We ran DFT (LDA) on SnSi2O6 [C2] and found that its bulk elastic modulus is 39 GPa. When orthorhombic Co2 Mn1 Ni4 Pd1 [Pmm2, #25] is calculated with PET-OMat-S (machine-learned potential), the bulk elastic modulus is 164 GPa. We ran MACE-MPA-0 (machine-learned potential) on rhombohedral N8 Sn3 Zr3 [R3, #146] and found that its bulk elastic modulus is 95 GPa. We ran rev-vdW-DF2 on rhombohedral germanium selenide and found that its bulk elastic modulus is 42 GPa. Experimentally, GeSe (Pnma) has a bulk modulus of 37.9 GPa. When cubic Si1 V1 [Fm3̄m, #225] is calculated with DFT (r2SCAN), the bulk elastic modulus is 145 GPa. When monoclinic Mo1 Ta1 W2 [C2/m, #12] (C2/m order with 67% unlike pairs) is calculated with PET-OMat-S (machine-learned potential), the bulk elastic modulus is 258 GPa. When rock-salt GaN [Fm-3m] (at 10 GPa) is calculated with GFN1-xTB (tight binding), the bulk elastic modulus is 156 GPa. In experiments on GaN (NaCl type, Fm-3m), the bulk modulus is 208 GPa (bulk material, high-pressure phase, high-pressure X-ray diffraction). We ran PET-OMat-S (machine-learned potential) on tetragonal Ga1 O6 Pb2 Sb1 [P4/mmm, #123] and found that its bulk elastic modulus is 143 GPa. When cubic perovskite potassium lead tribromide is calculated with DFT-PBEsol, the bulk elastic modulus is 22 GPa. When body-centered cubic lithium is calculated with optB88-vdW, the bulk elastic modulus is 14 GPa. When it is measured, the bulk modulus is 11.6 GPa (bcc, 298 K). When rock salt lanthanum arsenide is calculated with DFT (r2SCAN), the bulk elastic modulus is 70 GPa. In experiments on it, the bulk modulus is 92 GPa. We ran MACE-MPA-0 (machine-learned potential) on monoclinic Si8 Ti1 V1 Zr2 [P2, #3] and found that its bulk elastic modulus is 149 GPa.